First-principles data

TiNiZn$_{2}$ (space group Fm-3m), (1 1 0)-oriented surface, no spin / r²SCAN / γ$_{surf}$ 1.8 J m⁻²
α-Sr$_{2}$VO$_{4}$ / SCAN / volume 13 Å³ per atom; vs lab value: volume = 13.22 Å³/atom (diffraction)
Bi2MnO4 (space group P42/mbc) / r²SCAN+rVV10 / total magnetic moment per atom 0.0 μ_B/atom
Ca2Ir2In (space group C2/c), neutral Ca vacancy, Ca-rich / r²SCAN / formation energy E$_{f}$ 3.7 eV